DFT results

We ran r2SCAN+rVV10 on Ge8SSe4Te3 (Pm) and found that its electron effective mass is 0.26 m_0.

We ran vdW-DF-cx on N1 O6 P1 Rb2 (#6) and found that its electron effective mass is 1.24 m_0.

When a sheet of WTe2 (+0.75% biaxial strain in its plane) is calculated with LDA, the electron effective mass is 0.30 m_0.

We ran PBEsol on Ce3 O8 Zr1 (#12) (biaxial ε_∥ = -0.75%, (100) plane) (remark: doubtful) and found that its electron effective mass is 6.30 m_0.

When Al2 O6 Sn1 Sr1 (#121) (at 2 gigapascals) is calculated with r2SCAN, the electron effective mass is 0.38 m_0.

When H1 I1 Se2 Y2 (#25) is calculated with PBE (remark: doubtful: the gap is so narrow that the bands may be inverted), the electron effective mass is 0.34 m_0.

We ran PBE+D3+SOC on Cl1 Mg2 P1 (#156) and found that its electron effective mass is 0.25 m_0.

Experiment gives InGaP2 (alloy, F-43m) an electron mass of 0.092 m_e (film, optically detected cyclotron resonance). We ran PBE on InGaP2 (P3m1) (+4.5% biaxial strain in the (0001) plane, other dimensions held) (remark: doubtful: the gap is so narrow that the bands may be inverted) and found that its electron effective mass is 0.03 m_0.